Simulation summary

Within Boltzmann equation in r2SCAN, LaSiTe<sub>3</sub> (P2<sub>1</sub>/c) is found to have a proportion of κ<sub>L</sub> due to wave-like phonon tunnelling at room temperature (Boltzmann equation, r2SCAN) of 16.86 %, a lattice thermal conductivity anisotropy ratio κ<sub>max</sub>/κ<sub>min</sub> at room temperature (BTE, r2SCAN) of 1.41, a minimum over directions of the lattice thermal conductivity κ<sub>l</sub> at room temperature from r2SCAN Boltzmann transport of 0.70 W/mK, a mean relative phonon linewidth at room temperature (BTE, r2SCAN) of 2.01 % and an avg. lattice thermal conductivity (LTC) at room temperature with the r2SCAN meta-GGA of 0.80 W/mK.

Within r²SCAN, the (211) face of Sc-Ti-Ru compound ScTiRu<sub>2</sub> (Fm-3m) is found to have an electron work function of 3.7 eV.

Within r²SCAN, SiPN<sub>3</sub> (Pmn2<sub>1</sub>) is found to have a G-modulus of 117 GPa and a modulus of elasticity in tension of 279 GPa.

Ca<sub>3</sub>Zn<sub>2</sub>Ge<sub>3</sub> (calcium zinc germanide) (Cmcm) was studied in r2SCAN, with independent particles, where its Im(ñ) of the film at 193 nm equals 2.01 and its index of refraction of the film at 193 nm equals 1.18.

CaPd4Si2 (P42/mnm) was studied in r²SCAN, where its crystallographic density D<sub>x</sub> equals 7.58 g cm⁻³, its decomposition energy (negative if stable) equals 21 meV atom⁻¹, its cohesive energy of the solid equals 4.74 eV/atom and its D(E<sub>F</sub>) equals 0.51 per eV per atom.

The (301) face of Ta-W compound Ta<sub>4</sub>W (I4/m) was studied in r2SCAN+rVV10, where its electron work function equals 4.1 eV.

AgCuHgSiTe<sub>4</sub> (I-4) was studied in HSE06, where its calculated VBM–CBM gap equals 1.1 eV.

Within r²SCAN, Ga<sub>4</sub>GeSb<sub>2</sub>Te (I-42m) is found to have a r2SCAN Boltzmann-transport lattice thermal conductivity κ<sub>l</sub> along the best-conducting direction at room temperature of 13.40 W/mK.

Within r2SCAN+rVV10, Ruddlesden-Popper Ba<sub>2</sub>SnO<sub>4</sub> is found to have a mean atomic volume of 16 Å³/atom. Experimentally, it has a volume of 16.17 Å³/atom (diffraction).

TaGe (P213) was studied in r²SCAN, where its magnetization M equals 0.0 Bohr magnetons per atom.

Within PBEsol, LiPtGe (lithium platinum germanide) (Pnma) is found to have a magnetization M of 0.0 Bohr magnetons per atom.

Ga<sub>3</sub>SiCN<sub>3</sub> (P3m1) was studied in r2SCAN+rVV10, where its formation energy from the elements equals -0.6 eV/atom.

CaLaMgTaO<sub>6</sub> (P2<sub>1</sub>) (temperature: 300) was studied in r²SCAN, where its r2SCAN Boltzmann-transport lattice thermal conductivity κ<sub>l</sub> along the best-conducting direction at room temperature equals 4.02 W/mK, its isotopically pure average lattice thermal conductivity at room temperature (r2SCAN, BTE) equals 3.65 W/mK, its four-phonon contribution to the total scattering rate of heat-carrying phonons at room temperature (BTE, r2SCAN) equals 4.8 %, its phonon mean free path at 50% cumulative lattice thermal conductivity at room temperature (BTE, r2SCAN) equals 52.7 nm, its a-axis lattice thermal conductivity at room temperature (r2SCAN, phonon BTE) equals 3.99 W/mK and its lattice contribution to the thermal conductivity along b at room temperature (Boltzmann transport, r2SCAN meta-GGA) equals 3.46 W/mK.

perovskite LaWN<sub>3</sub> was studied in r2SCAN+rVV10, where its a-axis lattice thermal conductivity at room temperature (r2SCAN, phonon BTE) equals 7.73 W/mK, its lattice contribution to the thermal conductivity along b at room temperature (Boltzmann transport, r2SCAN meta-GGA) equals 7.73 W/mK, its c-axis κ<sub>lat</sub> at room temperature from first-principles Boltzmann transport (r²SCAN) equals 7.17 W/mK, its phonon mean free path at 50% cumulative lattice thermal conductivity at room temperature (BTE, r2SCAN) equals 12.5 nm, its isotopically pure average lattice thermal conductivity at room temperature (r2SCAN, BTE) equals 7.56 W/mK and its four-phonon contribution to the total scattering rate of heat-carrying phonons at room temperature (BTE, r2SCAN) equals 5.2 %.

Within r2SCAN+U, Na<sub>2</sub>Ni<sub>3</sub>O<sub>5</sub> (sodium nickel oxide) (P-1) is found to have a formation energy from the elements of -1.3 eV/atom.

PdTeCl<sub>2</sub> (P-1) was studied in a photodiode's simulation (drift-diffusion, with HSE06's gap and carriers and r2SCAN+rVV10's spectrum), where its bandwidth × quantum efficiency equals 0.00 GHz.